First-principles data

ZnGeP2 (ZGP) in P-4m2 | r²SCAN | atomic volume 20 Å3/atom; vs observed: ZnGeP2 (I-42d): volume = 20.05 Å³/atom (diffraction)
CaAl2ThO6 in R32 | HSE | calculated band-gap energy 6.5 eV
Ga2AuCsS4 in P2/m | r²SCAN+rVV10 | atomic volume 30 Å3/atom
AlNbRh2 in Fm-3m | r²SCAN | E_form -0.7 eV/atom